Calculated properties

Task: estimate the DFT-PBE result for trigonal tellurium.
Answer: lowest zone-center optical phonon frequency (negative if imaginary) 81.45 cm^-1

Experimentally, NbN (hexagonal epsilon-NbN, P63/mmc) has a bulk modulus of 360 GPa (powder, synchrotron XRD in diamond-anvil cell).
Task: estimate the DFT-PBEsol result for NbN [I41md].
Answer: B_0 338 GPa

Q: What does AM05 give for cubic MgY2Se4 [No. 227]?
A: The theoretical E_g is 1.27 eV.

Measurements on unstrained AgNiO2 (2H delafossite, charge-ordered tripled cell, P6322) find an ordered moment of 1.552 μB (for Ni, 4 K, neutron powder diffraction).
Task: estimate the DFT-PBE result for 2H-AgNiO2 [P63/mmc] (on the lattice of AuNiO2).
Answer: DOS within ~0.2 eV of E_F 0.522 states/eV per atom, spin polarisation near the Fermi level 72.66 % and largest on-site spin moment 0.722 μB

Task: estimate the DFT-PBE result for NaBiRu2O6 [P4/mmm].
Answer: volume per atom 12.1 Å³/atom

As measured, GaInO3 (P63/mmc) has a volume of 11.42 Å³/atom (diffraction).
Task: estimate the SevenNet-0 (machine-learned potential) result for rhombohedral GaInO3 [No. 155].
Answer: volume per atom 11.6 Å³/atom

Q: What does DFT-r2SCAN give for hexagonal Fe3Ge2 [No. 187]?
A: The theoretical E_g is 0.00 eV.

In experiments on Si3N4 (P63/m), a = 7.59, c = 2.92 Å (β, powder, X-ray and electron diffraction) and the density is 3.2 g/cm³ (ceramic, hot-pressed, >95% Si3N4).
Task: estimate the DFT (LDA) result for beta-Si3N4 [P63/m].
Answer: a 7.590 Å, lattice constant c 2.898 Å, D_calc 3.222 g/cm^3 and average nearest-neighbor distance 1.728 Å

Q: What does PET-OMat-S (machine-learned potential) give for a sheet of WMoS4?
A: The formation enthalpy is -0.87 eV per atom.

Task: estimate the DFT (LDA) result for tetragonal La2RuVO6 [No. 123].
Answer: spin polarisation near the Fermi level 49.36 %

Task: estimate the DFT (LDA) result for hexagonal WReSe4 [No. 187] (remark: doubtful: it includes the strain energy of another functional's geometry).
Answer: formation enthalpy -0.32 eV per atom

Task: estimate the DFT-PBEsol result for InSn [P63/mmc] (+0.5% biaxial strain in the (11-20) plane).
Answer: volume per atom 28.2 Å³/atom

Task: estimate the MACE-MPA-0 (machine-learned potential) result for tetragonal V13Cu3 [No. 123].
Answer: B_0 160 GPa

Q: What does DFT (LDA) give for a sheet of CoC2N2S2 (+3% equibiaxial in-plane strain)?
A: The work function Φ is 4.80 eV.

Task: estimate the DFT-r2SCAN result for Fe7Co [Im-3m] (+2% biaxial strain in the (001) plane, other dimensions held).
Answer: DOS within ~0.2 eV of E_F 0.713 states/eV per atom, spin polarisation near the Fermi level -62.72 %, largest on-site spin moment 2.774 μB, ΔE vs. the undeformed cell 11.16 meV/atom and mean in-plane stress (negative in compression) 7.375 GPa

In experiments on CaFCl (P4/nmm), the volume is 17.23 Å³/atom (diffraction).
Task: estimate the DFT (LDA) result for tetragonal CaFCl [No. 129].
Answer: volume per atom 15.9 Å³/atom